Task: estimate the GGA-PBEsol result for hexagonal AgCuSn2 [#187].
Answer: N(E) within ~0.2 eV of E_F 0.354 states/eV per atom

As measured, unstrained PtS2 (P-3m1) has a volume of 18.26 Å³/atom (diffraction).
Q: What does r²SCAN+rVV10 give for trigonal PtS2 [#164] (+3% uniaxial strain along [1-100]) (remark: doubtful: it relaxed to a cell whose proportions differ from the given one's by over 8%)?
A: The mean atomic volume is 18.7 Å³/atom.